Y4BiSe3 (Pm-3m); r²SCAN+rVV10, for the best-conducting or the mean polarisation (remark: above a zero of ε1 at 1.97 eV that is too damped to count); ħω_p of the lowest plasmon (most conductive polarisation or polarisation average) 16.36 eV
KIrO2 (R-3m); HSE06; computed band gap 3.4 eV
Ca2La3Nb3O14 (P1); r2SCAN; crystal density 5.40 g cm⁻³; E_compound − E_competing phases -4 meV per atom; atomization energy per atom 6.80 eV per atom
RbBaTiTaO6 (Cmc21); TASK; computed band gap 3.2 eV
α-TiNI; r²SCAN+rVV10; formation energy -1.4 eV per atom
Sn8Si4TeSe5S10 (P1); G0W0 with spin-orbit coupling; computed band gap 2.4 eV
NaScB4 (P6/mmm); r2SCAN; compression modulus 121 GPa
chalcopyrite AgGaTe2; r2SCAN; crystal density 5.85 g cm⁻³; E_compound − E_competing phases -40 meV per atom; atomization energy per atom 2.90 eV per atom [observed: density 6.08 g/cm³ (chalcopyrite, 298 K), cohesive energy 2.81 eV per atom (heat of atomization)]
CoNi8 (I4/mmm); PBEsol; intrinsic (phonon-limited) resistivity along the easy transport direction at 300 K 1.87 μΩ cm; mean current spin polarization ⟨P⟩ (e-ph scattering only) 89 %; absolute value of the average spin polarisation of the phonon-limited current 89 %; largest phonon-limited transport spin polarisation along any direction 89 %
Zr3Nb2Sn3 (P63/mcm); r2SCAN; shear elastic modulus 31 GPa; elastic modulus 86.1 GPa
Be3MoN4 (Pmn21); r2SCAN; compression modulus 191 GPa
CrB2 (P63/mmc); r2SCAN; crystal density 5.07 g cm⁻³; E_compound − E_competing phases 173 meV per atom; atomization energy per atom 5.47 eV per atom; total DOS at the Fermi energy 0.16 per eV per atom [observed: CrB2 (P6/mmm): density 5.2 g/cm³ (ceramic, bulk density)]
CaB2O4 (P63); r2SCAN; magnetic moment 0.0 μB per atom
MgHgSn2As4 (I-4); r²SCAN+rVV10; formation energy -0.2 eV per atom
Nd2BeO4 (P21/c); HSE06 (remark: 4f levels left out); computed band gap 5.5 eV
Sc9Mg3O2 (P-3m1), (02-21) surface; r2SCAN; E_surf 1.3 J m-2
MgGe(BO3)2 (R-3); r2SCAN; magnetic moment 0.0 μB per atom
Sc2WO6 (P42/mnm); r2SCAN; r2SCAN-BTE phonon thermal conductivity at 300 K, maximised over all directions 10.46 W/(m K)
AcPtPb (P-6m2); r²SCAN+rVV10; magnetic moment 0.0 μB per atom
Be2GeSiN4 (I-4), temperature: 300; Boltzmann equation in the hybrid HSE06; orientation-averaged phonon thermal conductivity at 300 K calculated with the HSE06 hybrid functional 100.7 W/(m K); smallest principal value of the HSE06 BTE lattice thermal conductivity tensor at 300 K 94.39 W/(m K); highest-to-lowest directional ratio of lattice thermal conductivity κl at 300 K obtained by solving the BTE with HSE06 1.20; HSE06-BTE average phonon linewidth normalized by frequency at 300 K 0.18 %; wave-like tunneling fraction of κL at 300 K from the Boltzmann transport equation with HSE06 0.08 %
ZrTa2B6 (P6/mmm), (11-26)-oriented surface; r2SCAN; E_surf 2.2 J m-2
Nb2N (Pbcn), spin-orbit: if heavy; r2SCAN; lowest principal value of ρe-ph at 300 K from r2SCAN with any correction for spin-orbit interaction 23.47 μΩ cm; maximum-to-minimum directional resistivity ratio from r2SCAN with any spin-orbit coupling correction 2.09; ρph(77 K) from Ziman's resistivity formula 4.19 μΩ cm; relative increase in electron-phonon resistivity with temperature at 300 K in r²SCAN (spin-orbit correction included, if any) 0.396 % per K; r2SCAN Drude scattering time τ of electrons at 300 K, including any SOC correction 9.2 fs; Drude plasma energy at the r2SCAN level, with any correction for the spin-orbit interaction 3.86 eV
Pt2Si (Fm-3m), (331)-oriented surface; r2SCAN; E_surf 1.4 J m-2
AlF3 (Im-3); r2SCAN; compression modulus 54 GPa [observed: AlF3 (R-3c): bulk modulus 53.06 GPa (powder, 295 K, diamond-anvil X-ray diffraction)]
LiZrNiIn (F-43m); HSE06; computed Eg^dir 1.37 eV
Sc2Au3Ga5 (Cmc21); r2SCAN; mean atomic volume 18 A^3/atom
MnS (P63/mmc); r²SCAN+U; magnetic moment 0.0 μB per atom
MgZnSc6Ti8N16 (Pmm2); r2SCAN; avg. imaginary dielectric constant from band-to-band transitions (800–2500 nm) 7.2; average 700–1350 nm optical absorption per particle volume for a small spherical nanoparticle in water 18.2 μm² per μm³; average 400–700 nm optical absorption per particle volume for a small spherical nanoparticle in water 12.8 μm² per μm³
YZr3Ni5Sb5 (P1); r2SCAN; mean atomic volume 20 A^3/atom
Ta3Nb3O10F8 (Cm); r2SCAN; mean atomic volume 15 A^3/atom
1T-NbTe2 (P-3m1); vdW-DF3-opt2; magnetic moment 0.0 μB per atom
La2NiTe6 (Amm2); r2SCAN; compression modulus 57 GPa